Computed values

* WReO5(OH) (space group Pm): r2SCAN bulk modulus K 135 GPa
* Hf2CO (space group #166): r2SCAN bulk modulus K 221 GPa
* MgNbO3F (space group Pc): r2SCAN bulk modulus K 131 GPa
* CaBe2Si2 (space group #139), spin polarization neglected: r2SCAN bulk modulus K 83 GPa
* SrAu2O4 (space group I41/a): r2SCAN bulk modulus K 109 GPa
* tetragonal ZrH2: PBE bulk modulus K 132 GPa; vs measured: bulk modulus = 119 GPa (body-centred tetragonal, powder, synchrotron X-ray diffraction in diamond anvil cell)
* CuGaSiSe4 (space group #82): r2SCAN+rVV10 bulk modulus K 48 GPa
* TmPt3B (space group #107): PBE bulk modulus K 184 GPa
* LiLaEuCd (space group F-43m): r2SCAN bulk modulus K 30 GPa
* ReRu2B3 (space group I41md): r2SCAN bulk modulus K 336 GPa
* MgIn3 (space group #59): PBE bulk modulus K 36 GPa
* CaBeO2 (space group #122): r2SCAN bulk modulus K 137 GPa